[PET-OMat-S (machine-learned potential)] rhombohedral CuBiTe2 (R3m, #160): average volume per atom = 33.4 Å^3/atom
[mBJ] Ge2SSe (Pmn21), +2.4% shear strain between [100] and [001]: calculated bandgap energy = 1.39 eV [experiment: unstrained Ge2SSe (alloy, Pnma): band gap 1.38 eV (polarised absorption and photoreflectance)]
[PBE] tetragonal BaPb2Sn3O9 (P4/mmm, #123): ρ = 8.235 g/cm^3, average nearest-neighbor distance = 2.233 Å, a-axis lattice constant = 4.136 Å, c lattice constant = 12.40 Å, Pb-site bond length averaged over the 12 nearest neighbours = 2.917 Å
[PBE] monoclinic LiPSe2 (Cc, #9), in the LiAsSe2 lattice (remark: doubtful): directionally averaged hole effective mass (harmonic mean) = 0.718 m0
[HSE06@PBE] SnBi2Te4, sheet: E_vac − E_VBM = 5.12 eV
[PBE] hexagonal WMoN2 (P-6m2, #187), biaxially strained by +2% in the (0001) plane: relative change in the (0001) interplanar spacing = -1.330 %
[rigid-ion Morse (force field)] ZrTi3O8 (Cm): average volume per atom = 12.9 Å^3/atom
[LDA] hexagonal AlN (P6_3/mmc, #194): calculated minimum direct energy gap = 2.643 eV [experiment: AlN (F-43m): smallest direct gap 5.93 eV (film, spectroscopic ellipsometry)]
[WC] Nb5Si3 (P63/mcm) (remark: doubtful: it includes the strain energy of another functional's geometry): ΔHf = -0.62 eV atom⁻¹ [experiment: Nb5Si3 (tetragonal, I4/mcm): formation enthalpy -451.9 kJ/mol (298 K)]
[LDA] rhombohedral Cd6Se5Te (R3, #146), +1% uniaxial deformation along [0001]: mean strain normal to the load axis = -0.320 %
[GFN1-xTB (tight binding)] rhombohedral Ge3C (R3m, #160): average volume per atom = 18.6 Å^3/atom
[LDA] tetragonal LuSi2TaO8 (I-4m2, #119): total (electronic + ionic) dielectric constant = 11.9
[PBE] yavapaiite-type BaMoP2O8 (remark: doubtful: differences from other cells or methods may come from unequal k-meshes, smearings or other settings): highest spin moment of any atom = 1.566 μB [experiment: ordered moment 1.42 μB (for Mo, with a calculated covalent form factor, at 1.5 K, by neutron diffraction, on a powder)]
[SevenNet-0 (machine-learned potential)] K2NiF4-type Ca2SiO4: structural energy difference relative to the Pnma form = 188.5 meV atom⁻¹
[r²SCAN] orthorhombic RbFe2TaO6 (Imm2, #44): net spin moment = 0.00 Bohr magnetons per atom
[PBE+D3(BJ)] CdI2-type MgBr2 (P-3m1, #164), biaxially strained by +0.5% in the (0001) plane: strain energy = 0.238 meV atom⁻¹, average in-plane normal stress (+ tensile, − compressive) = 0.359 GPa